When interstitial O in a stack of amorphous Al2O3 between Mo(110) electrodes with 6.2 more O per nm² (1.1 Å from the electrode's outer plane at interface 2, 8.9×10¹³ per cm²) is calculated with LAK (remark: one site in one model; only its sign was checked against measurements), the electron barrier shift (positive for an increase in effective work function) is 0.44 eV.
When a C atom (bonded to 3 H and C) of gaseous propene (in the isolated-molecule limit) is calculated with HSE06 ΔSCF on r²SCAN+rVV10 geometries, the binding energy E<sub>b</sub> of the carbon 1s level with respect to the vacuum level on a scale anchored to one measured peak is 290.88 eV and the carbon 1s core-electron binding energy shift (ΔCEBE) from C bonded to 4 H in gaseous CH<sub>4</sub> is 0.04 eV.
We ran ωB97M-V/SMD//B3LYP-D4 on the NbO(OH)₂-NHNbO(OH)₂ + HF₂⁻ reaction in water (Nb–N cleavage, cluster model of an oxidized Nb nitride surface) (3 further explicit waters, etchant at 1 mol/L, a path on which the metal first binds the new group) (remark: this method missed its lab check; the change with temperature is unreliable; the metal has fewer neighbors than in many solids, so may react far more easily than its film; the metal may hold too few waters; ωB97M-V's barriers on metals are below measured ones; forms with a further bridge, which can be much lower, were left out) and found that its Gibbs free energy barrier at 80 °C (largest rise from the reactants or any preceding minimum) is 36.9 kJ/mol and its log10 of the per-bond transition state theory rate in s⁻¹ at 80 °C in 1 M etchant is 7.4.
When a free-standing (011) slab of polar orthorhombic (Pca21) Hf<sub>0.5</sub>Zr<sub>0.5</sub>O<sub>2</sub> with 8 cation layers (alternating hafnium and zirconium planes, polar c axis, oxygen replaced with chlorine in a 1:2 ratio, 1 O replaced for every 37 Å² of each face, faces designated by the polarization as cut) is calculated with r²SCAN on r²SCAN+rVV10 geometries (remark: not checked against measurements), the E(parent bulk) − E(monoclinic P21/c bulk) is 54.6 meV per cation.
We ran r²SCAN-D4//ωB97X-D3(BJ) on the gas-phase dissociative electron attachment e⁻ + SbBr2(NH2) → SbBr2⁻ + NH2 (remark: not checked against measurements; a ground state's spin is unsure) and found that its thermodynamic threshold (T = 0 K) is 0.63 eV.
We ran HSE06+D3(BJ)//r²SCAN+rVV10 on a 2-atom Ni cluster on bare monoclinic HfO2(-111) (lowest form found, unreacted with the surface) (remark: the same calculation in r2SCAN+rVV10 missed its lab check; rests on an intact structure that is metastable against reacting with the surface; the program warned about an electronic state) and found that its cluster binding energy per atom vs. separated adatoms on the surface (positive = bound) is 0.62 eV and its adatom detachment energy (one atom, final state an isolated adatom) is 1.23 eV.
We ran r2SCAN on an O atom (bonded to 2 In and 2 Zn; 2.86 Å from the defect) at an O vacancy holding one H (charge +1; as H on metal; the missing O was bonded to 1 In, 1 Ga and 2 Zn; nearest metals Zn at 2.1 Å, Ga at 2.1 Å, In at 2.1 Å, Zn at 2.3 Å and Zn at 3.3 Å) in glassy InGaZnO<sub>4</sub> (remark: not checked against measurements; a learned potential made the glass; without the cell's charged background, about 0.2 eV higher per unit of positive charge; with the core hole its sign may differ) and found that its initial-state ΔBE(O 1s) vs. the O mean in the defect-free film is 0.51 eV and its initial-state chemical shift of the O 1s XPS binding energy from the same atom's defect-free value is 0.06 eV.
We ran LAK on r²SCAN geometries on a Zn atom (bonded to 4 O; 3.81 Å from the defect) at an O vacancy holding one H (charge +1; as H on metal; the missing O was bonded to 3 In and 1 Ga; nearest metals Ga at 1.8 Å, In at 2.2 Å, In at 2.3 Å, In at 2.3 Å and In at 3.4 Å) in amorphous InGaZnO_x (In/Ga/Zn molar ratio 5/1/3) (remark: such values missed their lab check; a learned potential made the glass; the sign means little, as η is near 1) and found that its C_Q(⁶⁷Zn) is 13.0 MHz.
When an O atom (neighbours Ga at 1.89 Å (which has 4 O), In at 2.22 Å (5 O), In at 2.23 Å (5 O), In at 2.44 Å (6 O); 1.75 Å from the defect) at an O vacancy (charge +2; the missing O was bonded to 2 In and 1 Ga; nearest metals Ga at 2.0 Å, In at 2.0 Å, In at 2.9 Å, In at 3.4 Å and Ga at 3.5 Å) in amorphous In-Ga-Zn oxide (In:Ga:Zn = 1:2:1) (1 eV broadening, energy scale calibrated to ZnO's measured peak) is calculated with r²SCAN with half a core hole (remark: not checked against measurements; a learned potential made the glass; includes a lasting rearrangement of the glass), the X-ray absorption cross-section σ at O K-edge peak 1 of 2 is 1.44 Mb and the σ<sub>abs</sub> at O K-edge peak 2 of 2 is 0.80 Mb.
We ran RPBE ΔSCF on r²SCAN+rVV10 geometries on a Cl atom (in Cl2Ge; bonded to Ge) of reacted GeCl4 (split into Cl2Ge (on O and Ru) and 2 × Cl (on Ru)) on Ru(0001) with one hcp-bound O atom per four top-layer Ru atoms (2×2 periodicity) (adsorbate coverage of 0.99 per nm²) (remark: not checked against measurements; other products may be lower) and found that its BE(Cl 2p3/2) + Φ(adsorbate-free surface) − BE(Cl 2p3/2, Cl bonded to Ge in GeCl<sub>4</sub> gas) is -2.87 eV.
When PH<sub>3</sub> adsorbate on a bare m-ZrO<sub>2</sub>(-111) slab (associative (non-dissociative) adsorption at 0.75 nm⁻²) is calculated with r²SCAN+rVV10, the net atoms-in-molecules (Bader) charge on the adsorbate is 0.07 e and the vacuum level shift ΔE<sub>vac</sub> due to adsorption is -0.45 eV.
When the reaction [Ni(C<sub>6</sub>H<sub>5</sub>O<sub>7</sub>)(H<sub>2</sub>O)<sub>3</sub>]⁻(aq) ⇌ [Ni(C<sub>6</sub>H<sub>5</sub>O<sub>7</sub>)(OH)(H<sub>2</sub>O)<sub>2</sub>]²⁻(aq) + H⁺(aq) (ligand, in any protonation state: citrate) is calculated with PBE0-D3(BJ)/SMD//B3LYP-D4 with 12 explicit outer waters (remark: the same calculation in ωB97M-V/SMD missed its lab check; the method's mean absolute error on like measurements is 2.2 log units), the negative base-10 logarithm of the acid dissociation constant at 25 °C is 8.7.
When the reaction Si-H + CH3OH → Si-OCH3 + H2 of one molecule with one Si-H bond in hydrogenated amorphous silicon nitride (SiN:H) with 20% H (modelled as Si44N62H26) (at one 1.47 Å bond picked as typical, with the attacked Si bonded to H at 1.47, N at 1.69, N at 1.70 and N at 1.71 Å, and the leaving H to 1 Si, in the product) is calculated with r²SCAN+rVV10 (remark: the glass is a bond-switching model), the Si–O_mol distance at the attacked Si is 1.65 Å.
When dissociative electron attachment to gas-phase InCl<sub>2</sub>(NSi<sub>2</sub>H<sub>6</sub>) forming NSi<sub>2</sub>H<sub>6</sub>⁻ and InCl<sub>2</sub> is calculated with PBE0-D3(BJ)//ωB97X-D3(BJ) (remark: not checked against measurements), the thermodynamic threshold (T = 0 K) is 0.19 eV.
When the gas-phase dissociation BH3⁺ → BH2⁺ + H is calculated with ωB97M-V//ωB97X-D3(BJ) (remark: not checked against measurements), the dissociation energy D_0 is 0.81 eV.
We ran RPBE//rev-vdW-DF2 on orthorhombic Ru<sub>2</sub>Si<sub>3</sub> and found that its harmonic formation enthalpy at 298 K is -0.596 eV atom⁻¹.
We ran PBEsol ΔSCF on r²SCAN+rVV10 geometries on a Ta atom (bonded to 5 F, and to 3 O of the surface) of intact adsorbed TaF5 on amorphous Al2O3 with 7.2 OH per nm² (coverage 0.90 per nm²) (remark: not checked against measurements; one small patch, and a learned potential made the glass; the surface is metastable, as it has a lower form; a bond of the surface opens; less sure for a transition metal in a compound) and found that its tantalum 4f7/2 core-electron binding energy shift (ΔCEBE) from Ta bonded to 5 F in gaseous TaF<sub>5</sub> is -3.33 eV.
We ran rev-vdW-DF2 on the reaction cyclo[CH(SiI2)CHCHCHCH]* → (Cp)* + SiI2* on Si-terminated Mo3Si(110) (remark: the barrier may be too low, as DFT didn't follow the whole path; the barrier may be far too high, as the path may not begin at the reactant's lowest pose) and found that its r(Si···C) of the scissile bond in the transition structure is 2.56 Å, its ν<sub>imag</sub> of the transition state (magnitude, slab frozen) is 142 cm^-1, its net charge on the adsorbate at the saddle point (Bader partitioning) is -1.07 e and its zero-point energy correction to the forward activation energy is -0.04 eV.
When adsorbed cyclo[C(CHCH<sub>3</sub>)CHCHCHCH] on the Ni-terminated δ-Ni<sub>2</sub>Si(100) surface (axes b < a < c) is calculated with rev-vdW-DF2, the zero-point energy change on adsorption (ΔZPE) is -0.02 eV, the net QTAIM charge on the adsorbate is -0.37 e, the Δφ on adsorption at 1.05 nm² per adsorbate is -0.80 eV and the maximum harmonic vibrational wavenumber of the adsorbate is 3107 cm^-1.
We ran r²SCAN+rVV10 on lanthanum and tungsten co-doped HfO<sub>2</sub>, monoclinic P21/c polymorph, 6.25% and 3.12% of cation sites respectively (zero pressure, one Hf<sub>29</sub>La<sub>2</sub>WO<sub>64</sub> SQS) and found that its O effective coordination number is 3.3 and its mean bond length around O is 2.127 Å.
We ran r²SCAN+rVV10 on the reaction 1/2 H2(g) → H(surface) on bare buckled-dimer Ge(100), p(2×2) cell, following hydrogen adsorption to 1.6 × 10¹⁴ cm⁻² (1.28 nm² surface cell) (remark: this method missed its lab check on metals) and found that its coverage-averaged reaction energy, 0 → this coverage is -0.62 eV.
We ran PBEsol ΔSCF on r²SCAN+rVV10 geometries on a Hf atom (in F2Hf; bonded to 2 F, and to 3 O of the surface) of reacted HfF4 (split into F2Hf (on O) and 2 × F (on Si)) on dried amorphous SiO<sub>2</sub> surface with strained, exposed Si and a free OH density of 1.4 nm⁻² (adsorbate coverage of 0.69 per nm²) (remark: not checked against measurements; one small patch, and a learned potential made the glass; the surface is metastable, as it has a lower form; other products may be lower; less sure for a transition metal in a compound) and found that its hafnium 4f7/2 core-electron binding energy shift (ΔCEBE) from Hf bonded to 4 F in gaseous HfF<sub>4</sub> is -2.09 eV.
When a single gas-phase pair of neutral H and Nb atoms (pair energy minus the sum of the isolated-atom energies, lowest state found) is calculated with scalar-relativistic CCSD(T) (remark: not checked against measurements), the potential energy of interaction with the atoms 0.05 Å apart is 7833.0 eV, the potential energy of interaction with the atoms 0.07 Å apart is 4904.7 eV, the potential energy of interaction with the atoms 0.1 Å apart is 2874.3 eV, the potential energy of interaction with the atoms 0.125 Å apart is 1996.7 eV, the potential energy of interaction with the atoms 0.15 Å apart is 1449.5 eV and the potential energy of interaction with the atoms 0.2 Å apart is 841.9 eV.
When the gas-phase dissociative ionization e⁻ + CF3 → CF2⁺ + F + 2 e⁻ is calculated with ωB97M-V//ωB97X-D3(BJ) (remark: not checked against measurements), the thermodynamic threshold (T = 0 K) is 14.93 eV.
When the gas-phase dissociative ionization e⁻ + HfEtCl3 → HfCl3⁺ + C2H5 + 2 e⁻ is calculated with r²SCAN-D4//ωB97X-D3(BJ) (remark: not checked against measurements), the thermodynamic threshold (T = 0 K) is 10.75 eV.
When In<sub>6</sub>Au<sub>4</sub>K [P-6m2] is calculated with r2SCAN, the a is 8.148 Å and the c-axis length is 4.455 Å. Measurements on it find a = 8.058, c = 4.441 Å (293 K, diffraction).
We ran r2SCAN on the bcc Mo(110) / Ti-terminated Mn5Si3-type Ti5Si3(10-10) junction (sequence from the lowest layer up, 11:2 near-coincidence of surface cells, strains within 1.1%, 8° rotation between one crystal's close-packed rows and the next's) (remark: this method missed its lab check; an idealized interface) and found that its work of adhesion between lower Mo and upper Ti<sub>5</sub>Si<sub>3</sub> is 4.10 J/m².
When the reaction Ir(EtCp)(chd)* → Ir(cyclo[C(CHCH3)CHCHCHCH])(chd)* + H* on Ir(111) precovered with 1.2 (EtCp) per nm² (1.61 nm² cell, chd: 1,3-cyclohexadiene) is calculated with RPBE//rev-vdW-DF2 (remark: any barrier to entering the layer is left out), the transition-state level on the energy profile, with the gas-phase reactant as zero is 1.86 eV.
When interstitial Mg in CuAu-I ordered InGaAs2 [P-4m2] (an ordered alloy, in the lowest form on its migration path) is calculated with r2SCAN (remark: a rival form or path lies close; not checked against measurements), the lowest principal value of the force dipole tensor at defect charge q = +2, Fermi level at the top of the valence band (positive when it dilates the crystal) is 6.4 eV, the intermediate principal value of the force dipole tensor (elastic dipole, positive for dilation of the crystal) in the +2 charge state, E<sub>F</sub> at the valence band top is 10.7 eV and the largest principal value of the elastic dipole tensor in charge state +2 with the Fermi level at the VBM (positive for lattice expansion) is 10.7 eV.
We ran ωB97M-V//ωB97X-D3(BJ) on the gas-phase dissociation Zr(NH2)2(NMe2)2⁻ → Zr(NH2)2(NMe2)⁻ + NMe2 (remark: not checked against measurements; more diffuse functions might bind the anion more; the ion is at best metastable) and found that its dissociation energy D_0 is 3.12 eV.
When an N vacancy close to the Si<sub>3</sub>N<sub>4</sub>/Al<sub>0.25</sub>Ga<sub>0.75</sub>N interface for the two polar orientations of Al<sub>0.25</sub>Ga<sub>0.75</sub>N (3.9 Å into the Al0.25Ga0.75N from interface 1, the metal face, (0001), of Al0.25Ga0.75N against Si3N4, total charge +2, reaction: H in the N vacancy → the vacancy + H on a nearby anion) is calculated with r²SCAN + transition-state theory with a kT/h prefactor (remark: one path at one site in one model; the products have a lower arrangement; not checked against measurements), the base-10 logarithm of the reverse rate constant (s⁻¹) including zero-point energy at 125 °C is 5.4 and the base-10 logarithm of the reverse rate constant (s⁻¹) including zero-point energy at 400 °C is 8.7.
We ran LDA on r²SCAN+rVV10 geometries on a short-circuited SrMoO<sub>3</sub>/PbTiO<sub>3</sub>/SrMoO<sub>3</sub> (001) capacitor with a tetragonal P4mm film and SrO-terminated electrodes (17 cation-containing layers, TiO<sub>2</sub> facing the electrodes, cubic SrMoO<sub>3</sub> perovskite strained into registry with the film, atomically abrupt, monodomain) (remark: not checked against measurements; sensitive to the k-mesh; carriers spilled into the film in r2SCAN+rVV10, so barriers and fields reflect a pinned band edge, not the interface) and found that its out-of-plane E-field in the film (negative if depolarizing) is -2.9 MV/cm.